LaAgSeTe (R$\bar{3}$m)
functional: SevenNet-0+D3(BJ) (machine-learned potential)
average volume per atom: 28.5 Å³ per atom

In3Al5PAs7 (Cm), Zn substituting for Al (site 2 of 5), 1 in 15
functional: DFT (r2SCAN)
ΔE$_{sub}$: 1.21 eV

Rh-Co compound Rh$_{3}$Co$_{4}$ (R$\bar{3}$m), (11$\bar{2}$0) surface plane, 5.2 Å thin film
functional: DFT-PBEsol
surface energy per unit area: 2.68 J/m2

KVS$_{2}$O$_{8}$ (C2/m), Cu$_{i}^{0}$, 36-atom supercell
functional: SOGGA
total spin magnetic moment of the cell: 7 Bohr magnetons
maximum spin magnetic moment on a single atom: 2.192 Bohr magnetons

cesium indium vanadium chloride CsInVCl$_{6}$ (P312), (11$\bar{2}$0) surface plane, 9.8 Å thin film
functional: PBEsol+SOC
remark: not the ground state; doubtful: the cells may differ in a second way, such as a distortion that only some of them made, so their differences needn't come from the stated change
maximum spin magnetic moment on a single atom: 2.381 Bohr magnetons

strontium calcium rhodium germanide SrCaRh$_{2}$Ge$_{2}$ (P4mm), Pb$_{Ge}$ (site 2 of 2), 25% Pb substitution
functional: r2SCAN+rVV10
N(E) within ~0.4 eV of E$_{F}$: 0.573 states/eV per atom

scandium selenide Sc$_{2}$Se$_{3}$ (P$\bar{3}$m1), nanosheet, 1 ML
functional: HSE06+D3
calculated band gap: 2.34 eV
observed: bulk Sc2Se3 (Fddd): band gap = 2.13 eV

ordered PbSe$_{0.5}$Te$_{0.5}$ (Pm), As$_{Te}$ (site 3 of 3), substituted fraction x = 1/6
functional: hybrid DFT (HSE06)
calculated maximum gap around the Fermi energy: 0.530 eV
calculated HOMO-LUMO gap: 0.000 eV
observed: undoped PbSe0.5Te0.5 (alloy, Fm-3m): band gap = 0.3 eV (300 K, optical gap)

W-Cu-Al compound WCu$_{4}$Al$_{3}$, (110) surface slab, approx. thickness 8 Å, Ir instead of the outermost Al
functional: BEEF-vdW
work function: 4.99 eV

Be$_{2}$Cu$_{4}$SnGeS$_{8}$ (C2)
functional: DFT-PBEsol
remark: doubtful: it relaxed to a cell whose proportions differ from the given one's by over 8%
directional harmonic mean hole mass ⟨1/m$_{h}$*⟩⁻¹: 0.447 m0
median energy of optical transitions: 4.220 eV
enthalpy of mixing ΔH$_{mix}$ from the I$\bar{4}$ end members BeCu$_{2}$GeS$_{4}$ and BeCu$_{2}$SnS$_{4}$: 4.119 meV atom⁻¹

CaLaPt4In2 (P-6m2), (11-20) surface, 11.5 Å film
functional: DFT-PBEsol
N(E) within ~0.2 eV of E$_{F}$: 0.405 states/eV per atom

Hf-Pd-In compound Hf$_{3}$Pd$_{2}$In$_{3}$ (P$\bar{6}$2m), (10$\bar{1}$0) surface plane, 19.3 Å thin film
functional: DFT-PBEsol
work function: 4.20 eV

magnesium hafnium nitride MgHf$_{3}$N (Cmcm), (110) surface plane, 12.5 Å thin film
functional: HSE12s
remark: doubtful: it includes the strain energy of another functional's geometry
surface energy per unit area: 2.22 J/m2

Ca-Pt-Ga compound CaPt$_{2}$Ga$_{2}$ (I4/mmm)
functional: DFT-PBEsol
average volume per atom: 18.7 Å³ per atom

Si$_{8}$C$_{2}$SnGe$_{5}$ (Fmm2)
functional: hybrid DFT (HSE06)
remark: doubtful: it includes the strain energy of another functional's geometry
ΔH$_{f}$: 0.33 eV atom⁻¹

Hf-Ga compound HfGa$_{2}$ (Cmmm), (100) surface plane, 3.9 Å thin film
functional: DFT (r2SCAN)
surface energy per unit area: 1.72 J/m2